How well do first-principles methods describe Co2Si (Pnma)?

Band gap. Calculations give 0.00 eV with OFR2, 0.00 eV with DFT-PBEsol, 0.00 eV with DFT (LDA), 0.00 eV with SCAN, 0.00 eV with DFT-r2SCAN, 0.00 eV with DFT-PBE, 0.00 eV with r²SCAN+rVV10, 0.00 eV with PBEsol+DMFT, 0.00 eV with revTPSS, 0.00 eV with MVS and 0.00 eV with DFT-HSE06. In the lab it is 0 eV (metallic, no gap).

Formation energy. Calculations give -0.444 eV/atom with DFT-PBE, -0.485 eV/atom with vdW-DF-cx, -0.309 eV/atom with MS2, -0.389 eV/atom with BEEF-vdW, with its ensemble's spread, -0.369 eV/atom with optB88-vdW, -0.443 eV/atom with optB86b-vdW, -0.339 eV/atom with PET-OMATPES (a learned potential that was trained on r²SCAN), at its own relaxed structure and not DFT's, -0.224 eV/atom with PBE0, -0.211 eV/atom with DFT-HSE06, -0.334 eV/atom with r²SCAN+rVV10, -0.316 eV/atom with DFT-r2SCAN, -0.536 eV/atom with DFT-PBEsol, -0.186 eV/atom with vdW-DF2 and -0.389 eV/atom with BEEF-vdW. Measurements give -27.6 kcal/mol, or -0.399 eV/atom (formation enthalpy, 298 K, listed as formation energy) and -115.9 kJ/mol, or -0.4004 eV/atom (formation enthalpy, 298 K).

Thermal expansion at 300 K. Calculations give 10.3 10⁻⁶/K with r²SCAN, quasi-harmonic to first order and 11 10⁻⁶/K with DFT-r2SCAN. In the lab it is 9.4 10⁻⁶/K.

Volume. Calculations give 10.25 Å³/atom with DFT-PBEsol, 11.08 Å³/atom with DFT-HSE06, 10.51 Å³/atom with HSEsol, 10.34 Å³/atom with r²SCAN+D4, 11.4 Å³/atom with vdW-DF2, 9.98 Å³/atom with DFT (LDA), 11.19 Å³/atom with B3LYP, 10.66 Å³/atom with optB88-vdW, 10.87 Å³/atom with PBE0, 10.63 Å³/atom with DFT-PBE, 10.31 Å³/atom with OFR2, 10.44 Å³/atom with DFT-r2SCAN, 10.4 Å³/atom with HSE06+D3 and 11.17 Å³/atom with r²SCAN0. Experiment gives 10.89 Å³/atom (diffraction).